Simulation summary

At the HSEsol level, a (11-20) slab of In2P3Tl [P3m1, #156] (6.3 Å film) shows a calculated band gap of 1.14 eV.

At the HSE06@PBE level, scheelite-type CaMoO4 [I41/a, #88] shows a calculated band gap of 5.20 eV. In the lab, it shows a band gap of 3.87 eV (powder, optical band gap).

At the GGA-PBE level, m-O2Zr shows a calculated band gap of 3.71 eV. Measurements on it find a band gap of 5.5 eV.

At the r²SCAN level, a (001) slab of monoclinic HfO2 (5.3 Å film) shows a calculated band gap of 4.76 eV. Experiment gives bulk HfO2 (monoclinic, P21/c) a band gap of 6.0 eV (approximate).

According to PBE0@PBE, HfO4Sr2 [Pbam, #55] has a calculated band gap of 5.84 eV.

According to HSEsol, a (110) slab of chalcopyrite CuGaSe2 (12.0 Å film) has a calculated band gap of 1.75 eV. Measurements on bulk CuGaSe2 (I-42d) find a band gap of 1.68 eV (bulk).

At the PBEsol+D3(BJ) level, AgAu [P-6m2, #187] shows a calculated band gap of 0.00 eV.

According to DFT-LDA, a (10-10) slab of GaN2Sc [R-3m, #166] (3.6 Å film) has a calculated band gap of 0.94 eV.